r²SCAN run on Lu2SnO (space group P4/nmm, #129), +1.5% strain applied along the [110] axis finished: average Poisson strain = -0.214 %
MACE-MPA-0 (machine-learned potential) run on TaPt2 (space group Fd-3m, #227), same cell size and shape as TaCo2 finished: longitudinal sound velocity vl (polycrystalline) = 6.946 km s⁻¹, aggregate shear-wave velocity VS = 3.325 km s⁻¹, θD from elastic constants = 476.6 K
GGA-PBEsol run on Fe4CoAl2 (space group R-3m, #166) finished: volume = 11.2 Å^3/atom
HSE run on Ga2Al2NP3 (space group Cm, #8), (100) biaxial strain, ε = -1% finished: calculated min. direct gap = 1.136 eV, hole conductivity effective mass (directional harmonic mean) = 0.287 m0, strain energy = 2.700 meV atom⁻¹, average in-plane stress (tensile positive) = -2.509 GPa
rVV10 run on FeSnPb2O6 (space group R-3, #148), R-3 ordering, 100% unlike pairs finished: magnetic moment per atom = 0.20 Bohr magnetons per atom
optB88-vdW run on Na4MgSi2Se6 (space group C2), -1% uniaxial strain along [100] finished: calculated min. direct gap = 2.996 eV [observed: unstrained Na4MgSi2Se6 (C2): band gap 2.85 eV (UV-vis-NIR diffuse reflectance)]
r2SCAN+rVV10 run on Hf2VS2Se4 (space group P-3m1, #164), -0.8% strain applied along the [0001] axis finished: magnetic moment per atom = 0.12 Bohr magnetons per atom
PBEsol+D3 run on Cu2O (space group Pn-3m), +4.5% shear strain between [110] and [001] finished: hole conductivity effective mass (directional harmonic mean) = 0.837 m0 [observed: unstrained Cu2O (cuprite, Pn-3m): hole mass 0.7 m_e (single crystal, 1.2 K, magneto-absorption up to 32 T with exciton level fit)]
DD-RSH-CAM run on CuAl2S3I (space group Cm, #8) finished: calculated band gap Eg = 3.53 eV
GGA-PBEsol run on MnO (space group R-3m), -1.2% biaxial strain in the (0001) plane finished: frequency of the highest optical mode at Γ in the computed cell = 437.2 cm⁻¹, maximum site-projected spin moment = 3.968 μ_B, strain energy = 2.601 meV atom⁻¹ [observed: unstrained MnO (NaCl type, rhombohedrally distorted, R-3m): ordered moment 4.7 μB (for Mn)]
HSE06+D3 run on Sb2Se2Te (space group R3m, #160), +1.5% shear deformation between [11-20] and [1-100] finished: calculated band gap Eg = 0.64 eV
GGA-PBEsol run on Rb4ZrTiBi4 (space group I222, #23) finished: lowest zone-center optical phonon frequency (negative if imaginary) = 27.23 cm⁻¹
HSE12s+SOC run on Pt4AgPdSi2 (space group Cm) finished: volume = 15.0 Å^3/atom
rev-vdW-DF2 run on NbW2S6 (space group Cm, #8) finished: calculated band gap Eg = 0.00 eV
HSE run on MoPt2Se5Te (space group P3m1) finished: calculated band gap Eg = 0.00 eV
HSEsol run on Pd5PbGe (space group P4/mmm, #123) finished: N(E) within ~0.2 eV of EF = 0.136 states/eV per atom, Hill shear modulus = 62.63 GPa, Hill-averaged Young's modulus = 167.3 GPa, C11 = 232.0 GPa, C12 = 158.9 GPa, C13 = 125.3 GPa